{"formula": "tetragonal CsO4Re", "sg": "I4_1/amd", "xc": "HSE06", "computed band gap [eV]": 5.49}
{"formula": "cubic HfO2", "xc": "GGA-PBE", "volume [Å³/atom]": 10.7, "measured": "volume = 11.15 Å³/atom (diffraction)"}
{"formula": "cubic Laves phase Zn2Zr", "case": "under an applied pressure of 2.5 GPa", "xc": "optB88-vdW", "lowest zone-center optical phonon frequency (negative if imaginary) [1/cm]": 87.03}
{"formula": "MoTa3Co8", "sg": "P3m1", "xc": "MACE-MPA-0 (machine-learned potential)", "lowest zone-center optical phonon frequency (negative if imaginary) [1/cm]": 68.04}
{"formula": "Cu2FeSiTe4", "sg": "Fmm2", "case": "+0.8% biaxial strain parallel to (001)", "xc": "SevenNet-0 (machine-learned potential)", "volume [Å³/atom]": 27.0}
{"formula": "NbAl2", "sg": "I4/mmm", "case": "at 3 GPa", "xc": "r²SCAN", "volume [Å³/atom]": 15.9}
{"formula": "ordered Si0.5Ge0.25Sn0.25", "sg": "Pmm2", "case": "+1% biaxial strain parallel to (001)", "xc": "GFN1-xTB (tight binding)", "remark": "without LO-TO splitting", "highest Γ-point phonon frequency [1/cm]": 450}
{"formula": "La3InC", "sg": "Pm-3m", "xc": "PET-OMat-S (machine-learned potential)", "bulk modulus [GPa]": 53}
{"formula": "K2TeI6", "sg": "Fm-3m", "xc": "r²SCAN", "calculated density [g cm⁻³]": 4.015, "average nearest-neighbor distance ⟨d_NN⟩ [Å]": 3.208, "cell parameter a [Å]": 11.70, "average distance from the K site to its 12 nearest neighbors [Å]": 4.135}
{"formula": "SnSe2", "case": "sheet, +2.4% biaxial strain in its plane", "xc": "LDA", "electron affinity (EA) [eV]": 5.55}
{"formula": "As2Be2Ca", "sg": "P-3m1", "case": "uniaxial strain ∥ [0001]: +2%, transverse dimensions constant", "xc": "HSE06@PBE", "computed band gap [eV]": 1.42}
{"formula": "layered perovskite Ag2La2O10Ti3", "xc": "LDA", "computed band gap [eV]": 1.33}
{"formula": "PtPdSe4", "sg": "P21/c", "case": "+1% uniaxial strain along [001]", "xc": "rev-vdW-DF2", "distance from platinum to the furthest atom in its first coordination sphere [Å]": 2.468, "average lateral strain [%]": -0.388}
{"formula": "ordered TiMoSe0.5Te3.5", "sg": "P3m1", "case": "-2.4% biaxial strain in (0001), no Poisson relaxation", "xc": "rev-vdW-DF2", "average nearest-neighbor distance ⟨d_NN⟩ [Å]": 2.707, "minimum first-shell distance around Mo [Å]": 2.729, "distance from molybdenum to the furthest atom in its first coordination sphere [Å]": 2.732}
{"formula": "AlGaPSb", "sg": "Pm", "xc": "GGA-PBE", "remark": "doubtful: it includes the strain energy of another functional's geometry", "E_f [eV per atom]": -0.30}
{"formula": "CsKFCl", "sg": "P4/mmm", "xc": "GGA-PBEsol", "E_f [eV per atom]": -2.23}
{"formula": "MoTe2", "case": "sheet, +4% biaxial strain in its plane", "xc": "GGA-PBEsol", "ionization energy [eV]": 5.08}
{"formula": "AlGa2P2Sb", "sg": "Imm2", "case": "-2.25% biaxial strain parallel to (001)", "xc": "HSE06+D3(BJ)", "computed lowest direct band-gap energy E_dir [eV]": 1.525}
{"formula": "Na6O8SnW", "sg": "P2", "case": "+2.4% biaxial strain parallel to (001)", "xc": "GGA-PBEsol", "m_e* [mₑ]": 0.74}
{"formula": "ordered GaTe0.5Se0.25S0.25", "case": "freestanding sheet, strained +2.4% along both in-plane axes", "xc": "PET-OMat-S (machine-learned potential)", "strain-induced change in total energy [meV per atom]": 8.851, "mean normal membrane stress (tension positive) [N/m]": 1.669}
{"formula": "AlO7ScSi2", "sg": "C2", "case": "+0.75% biaxial strain parallel to (100)", "xc": "GGA-PBE", "computed lowest direct band-gap energy E_dir [eV]": 4.591}
{"formula": "rock-salt LaTe", "sg": "Fm-3m", "xc": "r²SCAN", "mean density of states in a window of roughly ±0.2 eV centred on E_F [states/eV per atom]": 0.671, "⟨v_F⟩ [10⁵ m/s]": 6.718}
{"formula": "LiBi", "sg": "P4/mmm", "case": "at 4 GPa", "xc": "GGA-PBEsol", "remark": "without LO-TO splitting", "highest Γ-point phonon frequency [1/cm]": 313}
{"formula": "ordered PbHf0.5Ti0.5O3", "sg": "P4/mmm", "xc": "LAK", "remark": "doubtful", "m_e* [mₑ]": 0.85}
{"formula": "Ba2InPO6", "sg": "P4/mmm", "xc": "PET-OMAD-S (machine-learned potential)", "volume [Å³/atom]": 13.1}
{"formula": "Se6SnTaTi", "case": "freestanding sheet", "xc": "LDA", "mean density of states in a window of roughly ±0.2 eV centred on E_F [states/eV per atom]": 0.210}
{"formula": "MoN2Nb", "sg": "P6_3/mmc", "case": "uniaxial strain ∥ [0001]: +2.4%, transverse dimensions constant", "xc": "GGA-PBE", "mean density of states in a window of roughly ±0.2 eV centred on E_F [states/eV per atom]": 0.353, "strain-induced change in total energy [meV per atom]": 12.41, "uniaxial stress σ (positive in tension) [GPa]": 15.76}
{"formula": "Ag6Cr2F18Mn", "sg": "P-3m1", "xc": "r²SCAN", "net magnetic moment μ [μB per atom]": 0.26}
{"formula": "O6PbSc2Zr", "sg": "P2_1/c", "xc": "MACE-MPA-0 (machine-learned potential)", "volume [Å³/atom]": 15.1}
{"formula": "bcc Nb", "xc": "WC", "mean density of states in a window of roughly ±0.2 eV centred on E_F [states/eV per atom]": 1.486, "⟨v_F⟩ [10⁵ m/s]": 5.696}
{"formula": "O3PbZr", "sg": "P4mm", "case": "+1.5% biaxial strain parallel to (100)", "xc": "PW91", "volume [Å³/atom]": 15.2, "measured": "unstrained O3PbZr (Pbam): volume = 14.25 Å³/atom (300 K, diffraction)"}
{"formula": "ordered Na0.5Li0.5O4Cl", "sg": "Amm2", "case": "+1.2% biaxial strain parallel to (100)", "xc": "GGA-PBE", "distance from lithium to the furthest atom in its first coordination sphere [Å]": 2.410, "lattice strain perpendicular to the (100) planes [%]": -0.503}